Simulation summary

| compound | symmetry | theory | remark | result | measured |
|---|---|---|---|---|---|
| AlSiTe3 | R-3 | HSE06+D3 | - | net magnetic moment μ 0.00 μB per atom | - |
| Ta2VRe | Fm-3m | r2SCAN | - | net magnetic moment μ 0.20 μB per atom | - |
| GaTi | Cmcm | PBEsol | - | net magnetic moment μ 0.00 μB per atom | - |
| CoBe4S5 | I-4 | r2SCAN | - | net magnetic moment μ 0.00 μB per atom | - |
| KVMoF6 | Ima2 | r2SCAN+U | the magnetic order is undecided | largest atomic magnetic moment 2.27 μB; magnetization 0.22 T; energy gain of the FM state over the most stable alternative spin configuration -3 meV per magnetic atom | - |
| beta-TiBr3 | P63/mcm | r2SCAN+rVV10 | - | V/N 28.2 Å³ per atom | TiBr3 (R-3): volume 28.21 Å³/atom (diffraction) |
| Li3Fe2O5 | C2/m | r2SCAN+U | - | crystallographic density D_x 4.03 g/cm³ | - |
| Zn2P2Se6 | P-1 | r2SCAN+rVV10 | - | calculated offset of the lowest direct gap above the band gap E_g in a free-standing single layer 0.01 eV; single-layer E_vac − E_VBM (E_vac − E_F for a metal) 6.12 eV; vacuum potential step across an isolated monolayer 0.00 eV; calculated E_g(monolayer) − E_g(bulk) 0.38 eV; net sheet magnetisation of a free-standing layer 0 μB per nm² | - |
| TaPaRb2Se6 | Fm-3m | r2SCAN+rVV10 | - | ΔH_f -1.28 eV atom⁻¹ | - |
| ScCrO4 | I41/amd | r2SCAN+U | - | net magnetic moment μ 0.17 μB per atom | - |
| Na2MnFeH6 | P-3m1 | PBE | - | largest atomic magnetic moment 3.40 μB; magnetization 0.00 T; energy gain of the FM state over the most stable alternative spin configuration -2.8 meV per magnetic atom | - |
| CuFe3S5 | Cc | r2SCAN | - | net magnetic moment μ 0.00 μB per atom | - |